First-principles data

With GGA-PBEsol, we obtain for PbGe7 [P-4m2] (remark: without LO-TO splitting) a highest Γ-point phonon frequency of 264 cm-1.
With PET-MAD-S 1.6 (machine-learned potential), we obtain for orthorhombic ordered PbSe0.5Te0.5 [#25] (remark: without LO-TO splitting) a highest Γ-point phonon frequency of 86 cm-1.
Calculations on Li2BiSbS4 [P2/m] with r²SCAN (remark: without LO-TO splitting) yield a highest Γ-point phonon frequency of 277 cm-1.
Calculations on ZrNbSi2 [P21/m] with HSE (remark: without LO-TO splitting) yield a highest Γ-point phonon frequency of 435 cm-1.
With SevenNet-l3i5 (machine-learned potential), we obtain for monoclinic Sr2YInAg2Se6 [#8] (remark: without LO-TO splitting) a highest Γ-point phonon frequency of 185 cm-1.
Calculations on rock salt InN [#225] with HSE (remark: without LO-TO splitting) yield a highest Γ-point phonon frequency of 280 cm-1. When InN (F-43m) is measured, the highest zone-centre phonon is 457 cm⁻¹ (film, Raman scattering).
With r²SCAN, we obtain for MgAl2O4 spinel (-0.8% (111) biaxial strain) (remark: without LO-TO splitting) a highest Γ-point phonon frequency of 786 cm-1. As measured, unstrained MgAl2O4 (cubic spinel, Fd-3m) has a highest zone-centre phonon of 782 cm⁻¹ (single crystal, Raman spectroscopy).
With GGA-PBEsol, we obtain for hexagonal HfTaAsP [#186] (remark: without LO-TO splitting) a highest Γ-point phonon frequency of 416 cm-1.
With rVV10, we obtain for Pb3SnS4 [Amm2] (+1.6% biaxial strain in the (001) plane, other dimensions held) (remark: without LO-TO splitting) a highest Γ-point phonon frequency of 236 cm-1.
With GGA-PBEsol, we obtain for rhombohedral ordered HgSe0.5Te0.5 [#160] (remark: without LO-TO splitting) a highest Γ-point phonon frequency of 167 cm-1.
Calculations on tetragonal IrCu3 [#139] with PET-MAD-S 1.6 (machine-learned potential) (remark: without LO-TO splitting) yield a highest Γ-point phonon frequency of 241 cm-1.
Calculations on cubic IrRhZnAl [#216] (-0.8% (110) biaxial strain) with GGA-PBEsol (remark: without LO-TO splitting) yield a highest Γ-point phonon frequency of 328 cm-1.
Calculations on rhombohedral In5PAs2Sb2 [#160] with GGA-PBEsol (remark: without LO-TO splitting) yield a highest Γ-point phonon frequency of 294 cm-1.
Calculations on rhombohedral LaF2I [#166] with rVV10 (remark: without LO-TO splitting) yield a highest Γ-point phonon frequency of 339 cm-1.
With r²SCAN, we obtain for rhombohedral Ge6SiC [#160] (remark: without LO-TO splitting) a highest Γ-point phonon frequency of 740 cm-1.
Calculations on Ga2Al2P3Sb [P3m1] with GFN1-xTB (tight binding) (remark: without LO-TO splitting) yield a highest Γ-point phonon frequency of 383 cm-1.
With PET-OMat-S (machine-learned potential), we obtain for monoclinic IrSnTe [#14] ((001)-plane biaxial strain: -4.5%, cell clamped out of plane) (remark: without LO-TO splitting) a highest Γ-point phonon frequency of 247 cm-1.
Calculations on hexagonal VTe2 [#187] (+1% (0001) biaxial strain) with r2SCAN+rVV10 (remark: without LO-TO splitting) yield a highest Γ-point phonon frequency of 292 cm-1.
Calculations on MgCd2Zn4O7 [Cm] (-0.5% biaxial strain in the (001) plane) with GGA-PBEsol (remark: without LO-TO splitting) yield a highest Γ-point phonon frequency of 527 cm-1.
With r²SCAN, we obtain for monoclinic KSbS [#11] (remark: without LO-TO splitting) a highest Γ-point phonon frequency of 384 cm-1.
Calculations on cubic MgYAuGa [#216] (+2% uniaxial strain parallel to [110]) with r²SCAN (remark: without LO-TO splitting) yield a highest Γ-point phonon frequency of 216 cm-1.
With EAM (force field), we obtain for tetragonal Ta3Pd2 [#139] ((001)-plane biaxial strain: +2%, cell clamped out of plane) (remark: without LO-TO splitting) a highest Γ-point phonon frequency of 144 cm-1.
Calculations on monoclinic Ag2Au2SnPbO4 [#5] ((001)-plane biaxial strain: +1%, cell clamped out of plane) with r²SCAN (remark: without LO-TO splitting) yield a highest Γ-point phonon frequency of 542 cm-1.
With GGA-PBEsol, we obtain for rhombohedral Zr3N4 [#166] (-0.8% (0001) biaxial strain) (remark: without LO-TO splitting) a highest Γ-point phonon frequency of 696 cm-1.